Q: What does HSE06@PBE give for a CuPt-ordered GaP0.5As0.5(11-20) slab (3.9 Å film)?
A: The calculated band gap is 2.39 eV.
In the lab, bulk GaP0.5As0.5 (alloy, F-43m) shows a band gap of 2.0 eV (300 K).

Q: What does DFT-PBEsol give for a Ga-on-Cd substitution (site 2 of 3) in ordered Mg0.25Cd0.75Te (#160) (1 in 12) (remark: doubtful)?
A: The net spin moment of the cell is 0.258 μB and the largest spin moment on one atom is 0.052 μB.

Task: estimate the optB86b-vdW result for neutral Se on the In site (site 5 of 5) in ordered In0.625Ga0.375Se0.625S0.375 (#1) (32-atom cell).
Answer: net spin moment of the cell 1 μB and largest spin moment on one atom 0.323 μB

Q: What does PBE+D3(BJ) give for a Bi-on-Ta substitution in TaMoS3Te (#156) (1 in 4)?
A: The lattice constant a is 3.391 Å, the lattice constant c is 12.30 Å, the mean distance from the doped site to its 6 nearest neighbours is 2.694 Å and the change in volume per atom is 4.716 %.

Task: estimate the vdW-DF-C09 result for a Si-on-P substitution (site 1 of 2) in SnP2O6 (#146) (12.5% Si).
Answer: net spin moment of the cell 1 μB and largest spin moment on one atom 0.255 μB

Q: What does DFT-PBE give for Ni4Si3Ge (Pm)?
A: The density of states within about 0.4 eV of the Fermi level is 0.283 states/eV per atom.

Q: What does r²SCAN+D3(BJ) give for a neutral Zr-on-Hf antisite (site 1 of 2) in Hf2ZrS3Se3 (P3m1) (36-atom cell)?
A: The mean outward shift of the defect site's first shell of neighbours is 0.022 Å and the largest shift of a host atom is 0.030 Å.

Q: What does vdW-DF-cx give for ordered Hf0.25Zr0.25Ti0.5O2 (#89)?
A: The mean electron effective mass is 3.11 m_e.

Task: estimate the Stillinger-Weber (force field) result for Zn4CdSSe2Te2 (Cm).
Answer: bulk modulus 73 GPa

Task: estimate the RPBE result for ScTa3Re2 (#44) (remark: doubtful: it includes the strain energy of another functional's geometry).
Answer: formation energy -0.20 eV/atom

Task: estimate the PET-MAD-S 1.6 (machine-learned potential) result for a Sn-on-Ir substitution in rutile IrO2 (1 in 8).
Answer: substitution energy -1.71 eV

Task: estimate the DFT-PBEsol result for a Sn-on-In substitution (site 3 of 3) in In5Ga2P7 (#8) (1 in 10).
Answer: substitution energy 1.06 eV

Task: estimate the PBE+D3(BJ) result for an atomically thin sheet of ordered W0.5Mo0.5S1.5Se0.5 (#8) (2 layers) (remark: doubtful).
Answer: electron affinity 4.56 eV

Task: estimate the TPSS result for ordered In0.25Ga0.75As0.75Sb0.25 (#8) (remark: doubtful: it includes the strain energy of another functional's geometry).
Answer: formation energy -0.22 eV/atom

Q: What does DFT-PBE give for a Sb-on-Te substitution in ordered W0.5Mo0.5Se1.5Te0.5 (#156) (1 in 4) (remark: doubtful)?
A: The calculated widest gap near the Fermi level is 0.582 eV.

Q: What does PBE0@PBE give for a slab cut parallel to the (100) plane of ZrO2 (about 8 Å thick)?
A: The calculated band gap is 6.26 eV.